First-principles data

C4NbSi2Ta [P3m1], Ga_Si (site 1 of 2), 1 out of 8
functional: DFT-PBEsol
lattice parameter a: 3.229 angstrom
c: 10.90 angstrom
mean dopant–neighbour distance over the 4 closest atoms: 2.048 angstrom
lattice volume change on a per-atom basis: 1.086 %

N2Sr2Zn [I4/mmm], Bi_Sr, 1 out of 10
functional: DFT (r2SCAN)
lattice parameter a: 3.822 angstrom
c: 12.95 angstrom
mean dopant–neighbour distance over the 5 closest atoms: 2.749 angstrom
lattice volume change on a per-atom basis: -0.819 %

Cl5FMg3 [P3m1]
functional: PBE+D3(BJ)
lattice parameter a: 3.534 angstrom
c: 16.59 angstrom

CHf2S [R-3m]
functional: DFT-PBE
lattice parameter a: 3.407 angstrom
c: 18.04 angstrom

TaSnTe4 [P2/m]
functional: rVV10
lattice parameter a: 6.473 angstrom
unit cell dimension b: 3.895 angstrom
c: 7.608 angstrom
mass per unit volume: 7.025 g/cm^3
average nearest-neighbor distance: 2.868 angstrom
conventional-cell β: 93.32 degrees

CuAu-I-type GaSb0.5As0.5
functional: DFT-PBE
lattice parameter a: 4.231 angstrom
c: 5.998 angstrom
mass per unit volume: 5.199 g/cm^3
average nearest-neighbor distance: 2.565 angstrom
average bond length from Ga to its 4 closest atoms: 2.594 angstrom

ordered ZnSe0.5Te0.5 [P-4m2], Bi_Te, 1 out of 8
functional: DFT-PBEsol
lattice parameter a: 4.143 angstrom
c: 5.878 angstrom
mean dopant–neighbour distance over the 4 closest atoms: 2.623 angstrom
lattice volume change on a per-atom basis: 0.400 %

MoS2Se2Sn [P3m1]
functional: PBE+D3(BJ)
lattice parameter a: 3.429 angstrom
c: 12.22 angstrom

GeSiCSn [P63mc], Ga substituting for Ge, 1 in 8
functional: DFT (r2SCAN)
lattice parameter a: 3.706 angstrom
c: 12.42 angstrom
mean dopant–neighbour distance over the 4 closest atoms: 2.396 angstrom
lattice volume change on a per-atom basis: -0.040 %

CaLi3MnN3 [R-3]
functional: DFT-PBE
lattice parameter a: 5.719 angstrom
c: 18.51 angstrom
experiment: a = 5.744, c = 18.56 Å (single crystal, 295 K, single-crystal X-ray diffraction)

HfSi8Ti2Zr [Amm2]
functional: DFT (r2SCAN)
lattice parameter a: 7.217 angstrom
unit cell dimension b: 3.599 angstrom
c: 14.17 angstrom

Ge2SbTe5Y [P3m1]
functional: rVV10
lattice parameter a: 4.348 angstrom
c: 17.44 angstrom

Hf2Nb2C2PN [I4/mmm]
functional: DFT (r2SCAN)
lattice parameter a: 4.729 angstrom
c: 9.278 angstrom

HgZn5S5Te [P3m1], Ga substituting for Zn (site 5 of 5), 1 in 15
functional: DFT-PBE
lattice parameter a: 3.983 angstrom
c: 19.96 angstrom
mean dopant–neighbour distance over the 4 closest atoms: 2.535 angstrom
lattice volume change on a per-atom basis: 1.354 %

Heusler-type Mn3Si, Ge_Si, Ge doping level: 12.5%
functional: DFT-PBEsol
remark: doubtful
lattice parameter a: 5.580 angstrom
mean dopant–neighbour distance over the 8 closest atoms: 2.443 angstrom
lattice volume change on a per-atom basis: 0.770 %

WGeSi [I4mm], Al substituting for Si, 1 in 9
functional: DFT-PBEsol
lattice parameter a: 3.256 angstrom
c: 8.033 angstrom
mean dopant–neighbour distance over the 10 closest atoms: 2.681 angstrom
lattice volume change on a per-atom basis: 0.502 %

GeN8Si3Sn2 [Pm]
functional: DFT-PBEsol
lattice parameter a: 7.987 angstrom
unit cell dimension b: 3.093 angstrom
c: 8.002 angstrom

ordered InSe0.5S0.5 [P-6m2], Si_In (next to 1 In and 3 Se), 25% Si doping, +0.8% biaxial strain in the (0001) plane
functional: PBE+D3(BJ)
lattice parameter a: 3.976 angstrom
c: 15.73 angstrom
mean dopant–neighbour distance over the 4 closest atoms: 2.485 angstrom
lattice volume change on a per-atom basis: -3.665 %

CdPbSe2 [R-3m], In_Pb, 1 out of 7
functional: DFT-PBEsol
lattice parameter a: 4.141 angstrom
c: 20.18 angstrom
mean dopant–neighbour distance over the 6 closest atoms: 2.954 angstrom
lattice volume change on a per-atom basis: -1.062 %

CdMgO3Zn [P21/m]
functional: DFT (r2SCAN)
lattice parameter a: 5.508 angstrom
unit cell dimension b: 3.089 angstrom
c: 7.599 angstrom

MoSeTe3W [P3m1], Bi_Se, 1 out of 4
functional: rev-vdW-DF2
lattice parameter a: 3.505 angstrom
c: 13.76 angstrom
mean dopant–neighbour distance over the 3 closest atoms: 2.827 angstrom
lattice volume change on a per-atom basis: 1.272 %

GaSb [I-4m2]
functional: DFT-PBEsol
lattice parameter a: 5.452 angstrom
c: 3.063 angstrom
mass per unit volume: 6.983 g/cm^3
average nearest-neighbor distance: 2.832 angstrom
separation of the closest pair of atoms: 2.832 angstrom
experiment: GaSb (sphalerite, F-43m): density = 5.619 g/cm³

YNi4B [P6/mmm]
functional: DFT-PBEsol
lattice parameter a: 4.915 angstrom
c: 6.866 angstrom

BrSSb [Pnma], Pb_Sb, Pb doping level: 25%
functional: PBE+D3(BJ)
lattice parameter a: 8.431 angstrom
unit cell dimension b: 3.887 angstrom
c: 9.701 angstrom
mean dopant–neighbour distance over the 5 closest atoms: 2.947 angstrom
lattice volume change on a per-atom basis: 1.682 %

CrMnO4 [P21/m], N_O (next to 2 Cr and 1 Mn), N doping level: 12.5%
functional: DFT-PBEsol
lattice parameter a: 4.666 angstrom
unit cell dimension b: 2.840 angstrom
c: 9.117 angstrom
mean dopant–neighbour distance over the 3 closest atoms: 1.844 angstrom
lattice volume change on a per-atom basis: -0.225 %

S5SeZn6 [P3m1], As_S (site 5 of 5), 1 out of 20
functional: DFT (r2SCAN)
lattice parameter a: 3.837 angstrom
c: 19.01 angstrom
mean dopant–neighbour distance over the 4 closest atoms: 2.404 angstrom
lattice volume change on a per-atom basis: 0.539 %

ordered Si0.5Ge0.25Sn0.25 [P3m1], Ga_Si (next to 3 Si and 1 Sn), Ga doping level: 5.56%
functional: DFT-PBE
lattice parameter a: 4.084 angstrom
c: 6.861 angstrom
mean dopant–neighbour distance over the 4 closest atoms: 2.525 angstrom
lattice volume change on a per-atom basis: 0.121 %

NbO8Zr3 [Pmm2]
functional: DFT (LDA)
lattice parameter a: 3.533 angstrom
unit cell dimension b: 7.057 angstrom
c: 5.053 angstrom

YAlO3 [R-3c]
functional: DFT-PBEsol
lattice parameter a: 5.256 angstrom
c: 12.60 angstrom
mass per unit volume: 5.418 g/cm^3
average nearest-neighbor distance: 1.956 angstrom
separation of the closest pair of atoms: 1.888 angstrom
experiment: YAlO3 (orthorhombic perovskite, Pnma): density = 5.35 g/cm³

KLiTa2O6 [R3]
functional: DFT (r2SCAN)
lattice parameter a: 5.550 angstrom
c: 13.91 angstrom
mass per unit volume: 6.765 g/cm^3
average nearest-neighbor distance: 2.007 angstrom
average bond length from Ta to its 6 closest atoms: 1.995 angstrom

HfO6Pb2Sn [Amm2], N_O (site 5 of 5), N doping level: 8.33%
functional: DFT-PBE
lattice parameter a: 4.149 angstrom
unit cell dimension b: 8.323 angstrom
c: 8.420 angstrom
mean dopant–neighbour distance over the 2 closest atoms: 2.159 angstrom
lattice volume change on a per-atom basis: 1.138 %

Hf4C3N [R-3m], Zr substituting for Hf (next to 6 C), 6.25% Zr
functional: DFT-PBE
lattice parameter a: 3.275 angstrom
c: 32.02 angstrom
mean dopant–neighbour distance over the 6 closest atoms: 2.343 angstrom
lattice volume change on a per-atom basis: 0.268 %